First-principles data

crystal	space group	system	method	remark	result	measured
zinc-blende BeS	-	+2% [001] uniaxial strain, lateral dimensions fixed	r²SCAN	-	strain energy 2.792 meV per atom; stress along the uniaxial loading direction (positive for tension) 3.209 GPa	-
KSe$_2$Y	P$\bar{3}$m1, No. 164	-	r2SCANh	-	computed E$_g$ (direct) 3.511 eV	-
Ga$_2$Ge$_3$InLa$_3$Y$_3$	C2, No. 5	ε$_{biax}$ = -3% in the (001) plane	PET-OMat-S (machine-learned potential)	-	strain energy 20.27 meV per atom; average in-plane normal stress (+ tensile, − compressive) -4.318 GPa	-
W4MoAl	P4/mmm	-	r2SCAN+rVV10	-	computed band-gap energy 0.00 eV	-
Au$_4$BaPt	Cmmm, No. 65	-	HSE	-	computed band-gap energy 0.00 eV	-
AuGeLu	P6$_3$mc, No. 186	-	GGA-PBEsol	doubtful	electron-phonon resistivity at 300 K 69.2 μΩ-cm	resistivity = 90 μΩ cm (polycrystal, 300 K)
FrRbAg2Te2	P-3m1	-	r2SCAN+SOC	-	mean atomic volume 36.8 Å³ per atom	-
PbCd3TeSSe2	#8	using the PbZn3TeSSe2 cell parameters	PBEsol+D3(BJ)	doubtful: a control may not isolate what it is meant to, or may not be quite as described	computed band-gap energy 1.14 eV	-
AlFeLa$_2$O$_6$	I4/m, No. 87	-	HSE	not the ground state; without LO-TO splitting	highest optical phonon frequency at Γ 752 cm-1	-
Ag3AsSe4	P-43m	-2.4% biaxial strain in the (111) plane	HSE	doubtful	computed band-gap energy 0.37 eV	-
NbWC	P4/nmm	-	GGA-PBEsol	-	mean atomic volume 12.9 Å³ per atom	-
AlSiP	P3m1	-	HISS+SOC	-	computed band-gap energy 1.95 eV	-
Ga$_2$In$_2$Se$_3$Te	Cm, No. 8	-	HSE06+D3(BJ)	-	E$_f$ -0.55 eV atom⁻¹	-
Ti3Pb	P63/mmc	-	HSE	-	E$_f$ -0.08 eV atom⁻¹	-
Cd$_2$HgSSe$_3$Zn	Cm, No. 8	-	HSE	-	average distance from Zn to its 4 nearest neighbors 2.466 Å; average distance from Cd to its 4 nearest neighbors 2.628 Å	-
HgMg$_2$Se$_5$Zn$_2$	R3m, No. 160	-	r2SCAN+SOC	-	mean atomic volume 25.4 Å³ per atom	-